Calculated properties

According to PET-OMat-S (machine-learned potential), a neutral Hf vacancy in HfTiN2 in P4/mmm (32-atom cell, from the pure elements) has a formation energy E_f of 3.1 eV.
At the GGA-PBE level, the In2PAs(11-20) surface in No. 156 (slab thickness = 6.4 Å) shows a surface energy per unit area of 0.5 J m⁻².
According to PBE+D3, InP in P4/nmm (remark: doubtful) has a total density of states (TDOS) at E_F of 0.237 states/eV per atom.
At the GGA-PBEsol level, the (100) facet of Cu2GeTe3 (copper germanium telluride) in No. 44 (slab thickness = 6.4 Å) shows a surface energy per unit area of 0.4 J m⁻².
At the r2SCAN meta-GGA level, Ga2In2AsPSb2 in No. 8 shows a cell volume per atom of 28 Å^3/atom.
At the GGA-PBE level, In2GaScO6 in No. 146 (remark: doubtful: it includes the strain energy of another functional's geometry) shows a formation energy of -2.0 eV atom⁻¹.
According to SevenNet-0 (machine-learned potential), Ga2BAl3As6 in No. 157 has a cell volume per atom of 22 Å^3/atom.
At the GGA-PBEsol level, beta-silicon nitride in No. 176 (remark: doubtful: it includes the strain energy of another functional's geometry) shows a formation energy of -1.3 eV atom⁻¹. Experiment gives it a formation enthalpy of -828 kJ/mol (powder, 298.15 K, fluorine combustion calorimetry).
According to r2SCAN+D3(BJ)-ATM, ZnSn3O4 in No. 25 has a m_h* (harmonic average over directions) of 0.556 m₀.
At the GGA-PBE level, Rh4CoFe3Sc4 in No. 10 shows an average distance d_avg from Fe to the 6 nearest atoms of 2.492 Å and an average distance d_avg from Co to the 6 nearest atoms of 2.510 Å.
At the GGA-PBE level, the neutral In vacancy (site 1 of 2) in AlGaIn2N4 in No. 82 (32-atom supercell, elemental reference states) (remark: doubtful: it includes the strain energy of another functional's geometry) shows a formation energy E_f of 5.1 eV.
At the HSE06 hybrid DFT level, TiCaBaO4 in No. 107 shows a calculated electronic band gap of 3.3 eV.
At the GGA-PBEsol level, the neutral Te vacancy (site 1 of 2) in Cd4SSeTe2 in No. 6 (32-atom supercell, elemental reference states) shows a formation energy E_f of 1.7 eV.
At the PBEsol+D3 level, a sheet of In2SeS in P-3m1 (1 layer) (remark: doubtful) shows an ionization energy of 6.2 eV.
According to RPBE, the (100) surface of MnVO4 in Cmmm (6.3 Å film) has a magnetic moment of 0.7 μB/atom.
At the revPBE level, a neutral Te antisite on the Ga site in NaCl-type gallium telluride (32-atom simulation cell) shows a near-Fermi-level density of states (DOS, window half-width ≈ 0.4 eV) of 0.386 states/eV per atom.